Simulation summary

GaInPAs (space group P3m1, #156)
functional: MACE-MPA-0 (machine-learned potential)
atomic volume: 25.3 Å3/atom

ordered Mg<sub>0.75</sub>Cd<sub>0.25</sub>O (space group Cmmm, #65), P = 5 GPa
functional: AM05
atomic volume: 10.2 Å3/atom

K2Tl3InI6 (space group C2)
functional: PET-OMAD-S (machine-learned potential)
atomic volume: 41.1 Å3/atom

NiAs-type niobium monosulfide (space group P6<sub>3</sub>/mmc, #194), +2% strain applied along the [1-100] axis
functional: PBEsol
atomic volume: 15.2 Å3/atom
expt.: unstrained NbS (P63/mmc): volume = 15.42 Å³/atom (diffraction)

Al<sub>3</sub>CuNbTi (space group R3m, #160)
functional: HSE06
atomic volume: 15.1 Å3/atom

Zn<sub>2</sub>MgO<sub>3</sub> (space group P3m1, #156), (0001)-plane biaxial strain: +4.5%
functional: rigid-ion Morse (force field)
atomic volume: 12.4 Å3/atom

PtTe (space group R3m, #160)
functional: HSEsol
atomic volume: 21.7 Å3/atom
expt.: PtTe (P63/mmc): volume = 19.93 Å³/atom (diffraction)

Ge<sub>2</sub>Si (space group Imm2, #44), -4.5% strain applied along the [001] axis
functional: PET-OMat-S (machine-learned potential)
atomic volume: 22.1 Å3/atom

Ga<sub>3</sub>CuSb<sub>2</sub>Te<sub>2</sub> (space group P-4m2, #115)
functional: HISS
atomic volume: 27.8 Å3/atom

GeSi3 (space group P3m1), -2.4% biaxial strain in the (0001) plane
functional: WC
atomic volume: 19.9 Å3/atom

Cs2K2GaI5 (space group C2)
functional: r2SCAN
atomic volume: 49.5 Å3/atom

Al<sub>3</sub>AsSb<sub>2</sub> (space group I-4m2, #119), -3% strain applied along the [001] axis
functional: PBEsol
atomic volume: 26.8 Å3/atom

strontium telluride (SrTe) (space group P6<sub>3</sub>/mmc, #194), P = 6 GPa
functional: r2SCAN
atomic volume: 33.4 Å3/atom

ThCs<sub>2</sub>Br<sub>5</sub>I (space group I4mm, #107), +0.8% strain applied along the [100] axis
functional: PET-MAD-S 1.6 (machine-learned potential)
atomic volume: 41.5 Å3/atom

NiCoZn<sub>2</sub> (space group C2/m, #12)
functional: r2SCAN
atomic volume: 11.9 Å3/atom

AlTi<sub>4</sub>Mg<sub>3</sub> (space group P4/mmm, #123)
functional: rSCAN
atomic volume: 17.9 Å3/atom

ZrHf<sub>2</sub>S<sub>4</sub>Te<sub>2</sub> (space group P3m1, #156), P = 4 GPa
functional: HSE06+D3(BJ)
atomic volume: 21.7 Å3/atom

Bi<sub>2</sub>Ru<sub>2</sub>ZrHf (space group P-4m2, #115)
functional: r2SCAN+SOC
atomic volume: 21.9 Å3/atom

AuBaAs (space group P6<sub>3</sub>/mmc, #194)
functional: PET-OMAD-S (machine-learned potential)
atomic volume: 26.7 Å3/atom

PbHgS (space group Pmn2<sub>1</sub>, #31)
functional: sX-LDA
atomic volume: 29.2 Å3/atom

Gd<sub>3</sub>MgO (space group Pm-3m, #221)
functional: N12
remark: not the ground state
atomic volume: 23.5 Å3/atom

MoVF<sub>6</sub> (space group R-3, #148), +0.75% strain applied along the [11-20] axis
functional: r2SCAN
atomic volume: 13.2 Å3/atom

Zn2STe (space group R3m)
functional: Stillinger-Weber (force field)
atomic volume: 24.1 Å3/atom

InAl4N4Sb (space group R3m)
functional: PET-OMat-S (machine-learned potential)
atomic volume: 14.6 Å3/atom